Task: estimate the PBE result for a two-dimensional structure of Ga$_{2}$S$_{4}$Zn.
Answer: theoretical lowest direct band-gap energy E$_{dir}$ 1.156 eV

Q: What does HSEsol give for N$_{2}$OSiTi [#9] (-0.5% [001] uniaxial strain)?
A: The theoretical lowest direct band-gap energy E$_{dir}$ is 3.780 eV.

Task: estimate the GW (G₀W₀@PBE) result for Ga$_{2}$O$_{3}$ [#164].
Answer: theoretical lowest direct band-gap energy E$_{dir}$ 3.923 eV
Measurements on Ga2O3 (β, C2/m) find a smallest direct gap of 4.9 eV (ARPES).

Task: estimate the PBEsol result for BaO$_{6}$PbSrZr [#25].
Answer: theoretical lowest direct band-gap energy E$_{dir}$ 1.697 eV

Task: estimate the LAK result for ilmenite-type GeMnO$_{3}$ (pressure: 10 GPa).
Answer: theoretical lowest direct band-gap energy E$_{dir}$ 2.558 eV

Q: What does HSE06@PBE give for defect chalcopyrite Ga$_{2}$Te$_{4}$Zn?
A: The theoretical lowest direct band-gap energy E$_{dir}$ is 1.862 eV.
Experiment gives it a band gap of 1.35 eV (defect chalcopyrite, 298 K, structure uncertain).

Task: estimate the PBE0@PBE result for wurtzite AlP [P63mc].
Answer: theoretical lowest direct band-gap energy E$_{dir}$ 3.884 eV
As measured, AlP (F-43m) has a smallest direct gap of 3.62 eV.

Q: What does HSE06@PBE give for SeTe$_{5}$Zn$_{6}$ [#156] (+1% [1$\bar{1}$00] uniaxial strain)?
A: The theoretical lowest direct band-gap energy E$_{dir}$ is 1.504 eV.

Task: estimate the WC result for GaN.
Answer: theoretical lowest direct band-gap energy E$_{dir}$ 1.605 eV
Experiment gives it a band gap of 3.4 eV (bulk).

Task: estimate the PBE+D3(BJ) result for ordered In$_{0.25}$Ga$_{0.75}$Te$_{0.5}$Se$_{0.5}$ [#156] (pressure: 4 GPa) (remark: doubtful: the gap is so narrow that the bands may be crossed or inverted).
Answer: theoretical lowest direct band-gap energy E$_{dir}$ 0.103 eV

Task: estimate the HSE06@PBE result for beta-InSe.
Answer: theoretical lowest direct band-gap energy E$_{dir}$ 0.980 eV
When InSe (P63/mmc) is measured, the band gap is 1.34 eV (12 K, photoluminescence).

Task: estimate the PBEsol result for rock-salt AgCl [#225].
Answer: theoretical lowest direct band-gap energy E$_{dir}$ 3.059 eV
In experiments on it, the smallest direct gap is 5.1 eV (roughly, at an unstated temperature, from the absorption edge).

Task: estimate the PBE result for N$_{2}$SiZn [#166].
Answer: theoretical lowest direct band-gap energy E$_{dir}$ 2.848 eV

Task: estimate the LAK result for Al$_{2}$HfO$_{6}$Pb [#123] (fixed BaAl$_{2}$HfO$_{6}$ cell).
Answer: theoretical lowest direct band-gap energy E$_{dir}$ 3.383 eV

Task: estimate the SCAN result for Pb$_{4}$S$_{3}$SnTe$_{2}$ [#107] (-1.5% (001) biaxial strain) (remark: doubtful: the gap is so narrow that the bands may be crossed or inverted).
Answer: theoretical lowest direct band-gap energy E$_{dir}$ 0.231 eV

Q: What does HSE06@PBE give for beta-N$_{4}$Si$_{3}$ [#176] (+3.6% (0001) biaxial strain)?
A: The theoretical lowest direct band-gap energy E$_{dir}$ is 5.556 eV.
When unstrained N4Si3 (Fd-3m) is measured, the band gap is 5.05 eV.

Task: estimate the optB88-vdW result for NaNbSSe [#187].
Answer: theoretical lowest direct band-gap energy E$_{dir}$ 0.891 eV

Task: estimate the PBE result for α-quartz O$_{2}$Si.
Answer: theoretical lowest direct band-gap energy E$_{dir}$ 5.968 eV
In the lab, O2Si (P42/mnm) shows an optical gap of 8.75 eV (single crystal, 290 K, optical absorption threshold).

Q: What does GW (G₀W₀@LDA) give for MgO (+2% [111] uniaxial strain)?
A: The theoretical lowest direct band-gap energy E$_{dir}$ is 7.261 eV.
When unstrained MgO (rock-salt, Fm-3m) is measured, the band gap is 7.8 eV (approximate).

Q: What does HSE06@PBE give for ordered Hf$_{0.75}$Zr$_{0.25}$O$_{2}$ [#121]?
A: The theoretical lowest direct band-gap energy E$_{dir}$ is 6.455 eV.

Task: estimate the RPBE result for Pb$_{2}$SeSnTe$_{2}$ [#8] (under biaxial strain of -2.25% in the (100) plane, other dimensions fixed) (remark: doubtful: the gap is so narrow that the bands may be crossed or inverted).
Answer: theoretical lowest direct band-gap energy E$_{dir}$ 0.132 eV

Q: What does HSE06 give for SnSiO4 [P-6m2] (on the lattice of GeSiO4)?
A: The theoretical lowest direct band-gap energy E$_{dir}$ is 6.068 eV.

Q: What does HSE06@PBE give for ordered Ge$_{0.5}$Si$_{0.5}$O$_{2}$ [#113] (+1% (001) biaxial strain)?
A: The theoretical lowest direct band-gap energy E$_{dir}$ is 4.840 eV.

Q: What does HSE06@PBE give for Br$_{2}$Cl$_{2}$Nb [#8] (pressure: 3 GPa)?
A: The theoretical lowest direct band-gap energy E$_{dir}$ is 1.730 eV.